Calculated properties

monoclinic CuMg2IBr4 [#11] / r2SCAN+rVV10 / energy separation to the next band at the valence band maximum 0.71 eV / smallest vertical gap to the next band up among states near the conduction band edge 0.80 eV / smallest energy separation to the next band among states near the valence band maximum 0.58 eV / minimum in-plane hole mass mh* 0.37 m_0 / valence-band effective mass ratio of the heaviest to the lightest in-plane direction 135.4
L12 LuGa3 / PBEsol / resistivity of a square wire of width 8 nm at 300 K 23.9 micro-ohm cm
orthorhombic PbMgGeO4 [#62] / r2SCAN+rVV10 / calculated band gap 3.3 eV
monoclinic YSnSbO6 [#14] / HSE06 / calculated band gap 3.3 eV
triclinic Ta3Ru4Rh2B6 [#1] / r²SCAN / mean atomic volume 11 A^3/atom
B3 calcium oxide / r2SCAN+rVV10 / formation energy -3.0 eV atom⁻¹; vs measured: CaO (Fm-3m): formation enthalpy -3.29 eV/atom (298 K, Kubaschewski thermochemical tables)
LiScO2 [I41/amd] / HSE06 / calculated smallest direct gap 5.78 eV
tetragonal Ca3Cd2 [#127] / PBE / formation energy -0.3 eV atom⁻¹
cubic ThBi3 [#221] / r2SCAN with the coupling to phonons / electronic specific heat coefficient γ calculated with r2SCAN 8.93 mJ/(mol K²)
6R-lead iodide / rev-vdW-DF2 / magnetic moment per atom 0.0 μB per atom
monoclinic K2TeOF4 [#15] / r²SCAN / calculated band gap 5.7 eV
monoclinic Li5CdO3 [#11] / HSE06 / formation energy -1.6 eV atom⁻¹